DFT results

Formula; Space group; Functional; Result; observed
trigonal K2SnAs2S6; P-3; r2SCAN+rVV10; conduction-band effective mass 0.53 m₀; -
Cs2Tl2IrO4; C2/m; r2SCAN+rVV10; ΔHf -1.07 eV/atom; -
tetragonal intermetallic CoPt12Ga3; P4/mmm; r²SCAN; "bare plasma frequency ωpl 4.26 eV; Fermi velocity vF (rms) 3.79 ×10⁵ m/s; resistivity–mean free path product (ρλ) 11.0 ×10⁻¹⁶ Ω m²; lowest plasma frequency ωp 3.57 eV; plasma frequency along the direction where it is highest 4.56 eV; product of bulk resistivity and mean free path (ρ0λ) along the optimal axis 9.65 ×10⁻¹⁶ Ω m²"; -
tetragonal Ti2CrPtN (titanium chromium platinum nitride); P4/mmm; r²SCAN; "principal EFG component Vzz at the Ti site -7.73 ×10²¹ V/m²; EFG asymmetry parameter η at the Ti site 0.24; modulus of the titanium nuclear quadrupole coupling e²Qq/h 46.2 MHz; Ti NQR frequency ν_NQR (highest line) 9.84 MHz; principal EFG component Vzz at the Cr site -4.68 ×10²¹ V/m²; EFG asymmetry parameter η at the Cr site 0.13"; -
Zr4NiPd; P4/mcc; r²SCAN; "interband imaginary permittivity ε″ at 3 eV 14; interband imaginary permittivity ε″ at 5 eV 8.7"; -
cubic La3ScO (lanthanum scandium oxide); Pm-3m; r2SCAN+rVV10; "small-sphere absorption in water over the 400–700 nm range 19 μm²/μm³; small-sphere absorption in water over the 700–1350 nm range 4.5 μm²/μm³"; -
tetragonal intermetallic LaGaBi2; P4/mmm; r2SCAN+rVV10; Fermi-level density of states 0.56 per eV per atom; -
tetragonal intermetallic RuPt2; I4/mmm; r²SCAN; Ru spin moment magnitude (with SOC) 0.25 Bohr magnetons; -
LiCoN; Pnma; r²SCAN; "mh* (∥ b) 1.6 m₀; mh* along c 1.7 m₀; hole effective mass along [100] 3.8 m₀"; -
orthorhombic Ca7SnN6 (calcium tin nitride); Ibam; r2SCAN shifted to the HSE06 gap; "long-wavelength index of refraction 2.34; optical permittivity ε_opt 5.48; refractive index at a wavelength of 589 nm 2.54; birefringence in the long-wavelength limit 0.101; Δn(589 nm) 0.123; direct optical absorption onset E_onset at 1 μm⁻¹ 2.37 eV"; -
orthorhombic ordered Rb0.25K0.75Br; Cmmm; HSE; "calculated direct gap Eg^dir 5.62 eV; calculated SOC-corrected band gap 5.45 eV; calculated minimum vertical band gap in the presence of SOC 5.45 eV"; -
hexagonal intermetallic CaFe2Al9; P6/mmm; r²SCAN; "avg. Bader charge (Ca) 1.40 e; avg. Bader charge (Fe) -4.90 e; avg. Bader charge (Al) 0.93 e"; -
orthorhombic intermetallic CaNi; Pnma; r²SCAN; "interband imaginary permittivity ε″ at 0.5 eV 47; interband imaginary permittivity ε″ at 0.75 eV 32; interband imaginary permittivity ε″ at 1 eV 21; interband imaginary permittivity ε″ at 1.25 eV 23; interband imaginary permittivity ε″ at 1.5 eV 19; interband imaginary permittivity ε″ at 2 eV 15"; -
orthorhombic intermetallic MgHf5Rh6; Immm; r²SCAN; "small-sphere absorption in water over the 400–700 nm range 17 μm²/μm³; small-sphere absorption in water over the 700–1350 nm range 7.4 μm²/μm³"; -
rhombohedral Rb2Ti(BO3)2; R-3m; r²SCAN; ΔHf -2.68 eV/atom; -
monoclinic AgPuRuO6 (silver plutonium ruthenium oxide); C2/c; HSE; calculated direct gap Eg^dir 1.35 eV; -
tetragonal intermetallic Gd2RuPt; P4/mmm; r²SCAN; "hyperbolic window width 0.00 eV; ⟨ε2^inter⟩ (800–2500 nm) 44"; -
triclinic CsPb2InCl8 (cesium lead indium chloride); P-1; r2SCAN+rVV10; "average Bader volume per Cs atom 36.7 Å³; average Bader volume per Pb atom 24.7 Å³; average Bader volume per In atom 13.4 Å³; average Bader volume per Cl atom 30.3 Å³"; -
monoclinic KSnPS4; P21/c; r²SCAN; "hole effective mass at 25 degrees from the direction perpendicular to the ab plane 0.83 m₀; effective mass of holes in a direction inclined at 7° to [10−1] 3.6 m₀; mh* (∥ b) 5.0 m₀"; -
monoclinic indium selenobromide; P21/c; r2SCAN+rVV10; "energy above the convex hull 0.0 meV atom⁻¹; E_coh per atom 3.12 eV/atom; crystallographic density Dx 5.33 g/cc"; InSeBr (CdCl2 type, R-3m): density 5.11 g/cm³ (experimental density, not X-ray)
hexagonal KZnP (potassium zinc phosphide); P-6m2; r2SCAN+rVV10; volume 23.9 A^3/atom; KZnP (P63/mmc): volume 24.48 Å³/atom (diffraction)
rhombohedral Na3LiFeH6 (sodium lithium iron hydride); R-3m; HSE; "calculated direct gap Eg^dir 3.65 eV; calculated SOC-corrected band gap 3.53 eV"; -
monoclinic Mo3Al2Si4 (molybdenum aluminum silicide); C2; r²SCAN; "principal EFG component Vzz at the Al site -1.58 ×10²¹ V/m²; EFG asymmetry parameter η at the Al site 0.30; modulus of the aluminum nuclear quadrupole coupling e²Qq/h 5.60 MHz; Al NQR frequency ν_NQR (highest line) 1.65 MHz"; -
monoclinic silicon monoarsenide; -; GW (G₀W₀@r2SCAN); "calculated direct gap Eg^dir 1.90 eV; quasiparticle weight at the valence band maximum 0.77; Z(CBM) 0.79; calculated SOC-corrected band gap 1.75 eV; calculated minimum vertical band gap in the presence of SOC 1.89 eV"; band gap 1.45 eV (powder, diffuse reflectance)